compound  symmetry  theory  V/N [A^3/atom]  measured
sodium gold phosphide (Na2AuP)  Cmcm  PBE  22  -
calcium manganese oxide (CaMn2O4)  I4_1/amd  r2SCAN+U  12  CaMn2O4 (Pbcm): volume = 10.91 Å³/atom (300 K, diffraction)
half-Heusler LiMgBi  -  r2SCAN+rVV10  26  -
titanium beryllium silicide (Ti4BeSi3)  I4/mcm  r2SCAN  14  -
AsOCl3  P21/m  r2SCAN+D4  27  -
silver magnesium indium sulfide (AgMg3InS5)  C2/m  r2SCAN  19  -
cesium gold selenide (Cs3AuSe2)  R-3c  HSE06  45  -
doubly ordered perovskite NaYNiWO6  -  r2SCAN+U  11  volume = 11.32 Å³/atom (300 K, diffraction)